YRhAl4Ge2 in R-3m, Ni substituting for Rh, 1 in 4
functional: OFR2
density of states within about 0.4 eV of the Fermi level: 0.255 states/eV per atom

Pt7Cu4 in P-1, neutral Cu vacancy (site 1 of 2), 33-atom cell
functional: DFT-r2SCAN
density of states within about 0.4 eV of the Fermi level: 0.879 states/eV per atom

triclinic Ti₅Mo in P-1, (001) facet, 13.2 Å film
functional: DFT-PBEsol
surface energy: 2.0 J/m²

hexagonal CsCoF₃ in P6₃/mmc
functional: DFT (LDA)
magnetic moment: 0.6 μB per atom

CaHg, (110) surface slab, about 10 Å thick, with Zn for the outermost Hg
functional: DFT-PBEsol
density of states within about 0.2 eV of the Fermi level: 0.796 states/eV per atom

orthorhombic ordered Cd₀.₇₅Zn₀.₂₅O in Pmn2₁
functional: DFT-HSE06
computed widest gap near the Fermi level: 1.319 eV
computed gap between filled and empty levels: 1.319 eV
lab value: Cd0.75Zn0.25O (alloy, Fm-3m): optical gap 2.8 eV

monoclinic WMoS₃Se in C2/m, ultrathin sheet, 2 layers
functional: r²SCAN+rVV10
electron effective mass: 0.47 electron masses

monoclinic ordered In₂S₁.₅Se₁.₅ in C2, point defect P_Se (site 2 of 2), 1 in 9
functional: DFT-r2SCAN
lattice constant a: 11.75 Å
lattice constant b: 6.756 Å
lattice constant c: 7.166 Å
mean distance from the doped site to its 4 nearest neighbours: 2.637 Å
change in volume per atom: -0.491 %

monoclinic Ba₂HfSe₄ in P2₁/m, point defect V_Se× (site 1 of 3), 28-atom cell, from the pure elements
functional: DFT-r2SCAN
formation energy: 4.8 eV

Ga4Al3P7 in R3, O substituting for P (site 3 of 3), 1 in 21
functional: DFT-r2SCAN
substitution energy: -0.1 eV

ScTi2Fe3 in P4/mmm, (110) surface, 12.5 Å film
functional: DFT-r2SCAN
remark: doubtful
magnetic moment: 0.4 μB per atom

trigonal V₂W₄CN₅ in P3m1
functional: DFT-r2SCAN
lattice constant a: 2.834 Å
lattice constant c: 16.76 Å

CdZnSSe in Pm
functional: DD-RSH-CAM
computed widest gap near the Fermi level: 2.272 eV
computed gap between filled and empty levels: 2.272 eV
lab value: Cd0.5Zn0.5S0.5Se0.5 (wurtzite, P63mc): band gap 2.43 eV (film, 300 K, optical transmission)

hexagonal Ti₃Ni₃Ge₂Si in P-62m, (10-10) facet, 16.0 Å film
functional: DFT (LDA)
remark: doubtful: it includes the strain energy of another functional's geometry
surface energy: 2.7 J/m²

TiPd, (100) surface slab, about 11 Å thick, with Ni for the outermost Pd
functional: DFT-r2SCAN
computed band gap: 0.0 eV

rhombohedral Cu₃Si₂ in R-3m
functional: vdW-DF-C09
density of states within about 0.2 eV of the Fermi level: 0.248 states/eV per atom

rhombohedral Sr₄HgPb₂ in R-3m
functional: DFT-PBEsol
shear modulus (Hill average): 18.95 GPa
Young's modulus (Hill average): 46.40 GPa
elastic constant C11: 54.17 GPa
elastic constant C12: 15.95 GPa
elastic constant C13: 14.98 GPa
elastic constant C33: 52.50 GPa

Cu₂Sb₂Se₅, point defect V_Sb× in a sheet, 36-atom cell
functional: HISS
remark: doubtful
work function: 6.1 eV

Gd2S3-type Sc₂O₃
functional: DFT-r2SCAN
formation energy: -3.7 eV per atom
lab value: Sc2O3 (Ia-3): formation enthalpy -1909.9 kJ/mol (298 K)

beta-W, point defect La_W (14-fold site), 1 in 32
functional: SCAN
remark: doubtful: it includes the strain energy of another functional's geometry
substitution energy: 5.1 eV

triclinic Ba₃Hf₃As₂P₄ in P-1
functional: DFT-r2SCAN
computed band gap: 0.0 eV

CrCo5 in Cm, (010) surface, 3.7 Å film
functional: MACE-MPA-0 (machine-learned potential)
surface energy: 2.6 J/m²

rhombohedral In₂Ga₃P₃As₂ in R3m, point defect V_Ga× (site 1 of 3), 40-atom cell, from the pure elements
functional: DFT-r2SCAN
remark: doubtful
formation energy: 3.4 eV

hexagonal Ti₃Al in P6₃/mmc, point defect Sr_Ti, 1 in 18
functional: rev-vdW-DF2
remark: doubtful
net spin moment of the cell: 0.214 μB
largest spin moment on one atom: 0.030 μB

Sc5Ru4Rh in P4/mmm, (110) surface, 6.7 Å film
functional: DFT-r2SCAN
computed band gap: 0.0 eV

hexagonal HfTaB₄ in P6/mmm
functional: HSE12s+SOC
density of states within about 0.2 eV of the Fermi level: 0.188 states/eV per atom

triclinic BaSnNb₂O₈ in P-1, point defect V_Nb×, 36-atom cell
functional: DFT-HSE06
computed widest gap near the Fermi level: 2.353 eV
computed gap between filled and empty levels: 2.353 eV
net spin moment of the cell: 1 μB
largest spin moment on one atom: 0.321 μB

monoclinic YSc₄InN₆ in Pm
functional: LAK
computed widest gap near the Fermi level: 1.157 eV
computed gap between filled and empty levels: 1.157 eV

hexagonal Y₃AgAl₃Ge₂ in P-62m, (10-10) facet, 6.0 Å film
functional: DFT-HSE06
density of states within about 0.2 eV of the Fermi level: 0.175 states/eV per atom

tetragonal SrMg₂PtGe in I4mm
functional: DFT-PBEsol
elastic constant C33: 104.5 GPa
elastic constant C44: 26.24 GPa
Poisson's ratio (Hill average): 0.308
longitudinal speed of sound in a polycrystal: 4.004 km/s
transverse speed of sound in a polycrystal: 2.107 km/s
elastic Debye temperature: 249.9 K

tetragonal ZrInTe in P4/nmm, point defect I_Te, 1 in 8
functional: DFT (LDA)
density of states within about 0.4 eV of the Fermi level: 0.528 states/eV per atom

tetragonal SrCrNiP₂ in I-4m2, point defect V_Cr×, 25-atom cell
functional: DFT-PBEsol
mean outward shift of the defect site's first shell of neighbours: -0.070 Å
largest shift of a host atom: 0.103 Å